Calculated properties

RbTaOI2Br2 (C2) was studied in HSE06+D3(BJ), where its bulk modulus B_0 equals 21 GPa. Cu2RuW (Amm2) was studied in DFT (PBEsol) (remark: without LO-TO splitting), where its ω_max(Γ) equals 266 cm^-1. Experiment gives BaSi2 (Pnma) a bulk modulus of 27.94 GPa (powder, high-pressure X-ray diffraction). EuGe2-type BaSi2 (under 2 GPa) was studied in PET-OMAD-S (machine-learned potential), where its bulk modulus B_0 equals 61 GPa. Experiment gives unstrained TaInO4 (P2/c) a volume of 11.98 Å³/atom (diffraction). monoclinic TaInO4 (uniaxial strain ∥ [010]: -1%) was studied in r2SCAN+SOC, where its volume equals 12.0 Å3/atom. ordered Mg0.5Zn0.5Se (P-4m2) (under 6 GPa) was studied in hybrid DFT (HSE06), where its calculated E_g^dir equals 3.273 eV. Within r2SCAN+rVV10, Hf3TeSe8 (R-3m) is found to have an enthalpy of formation of -1.14 eV/atom. InGa3NAs3 (Amm2) was studied in GFN1-xTB (tight binding), where its volume equals 21.3 Å3/atom. Within DFT (r2SCAN), Pb2SrCs2Se4 (C2/m) ((001) biaxial strain, ε = -1.5%) is found to have a lowest zone-center optical phonon frequency (negative if imaginary) of 27.74 cm^-1, a mean electronic dielectric constant ε_∞ of 5.487 and a direction-averaged n(0) of 2.342. Cd4S2SeTe (I-42m) was studied in TASK, where its m_h* (harmonic average over directions) equals 0.376 m₀. As measured, unstrained PdSeO3 (P21/m) has a volume of 15.14 Å³/atom (193 K, diffraction). Within r2SCAN+rVV10, PdSeO3 (P21/m) ((001) biaxial strain, ε = -0.8%) is found to have a volume of 14.9 Å3/atom. Within PET-OMat-S (machine-learned potential), AlSc2N3 (P-3m1) is found to have a direction-averaged lattice contribution to the thermal conductivity at 300 K of 17.07 W/(m K), a κ_L perpendicular to c at 300 K of 17.24 W/(m K), a κ_ph ∥ c at 300 K of 16.75 W/(m K) and a Tr(κ_L)/3 at 300 K with zero isotopic mass variance of 17.08 W/(m K). ZnMgFr2I6 (P-3m1) was studied in DFT (PBEsol), where its volume equals 39.4 Å3/atom.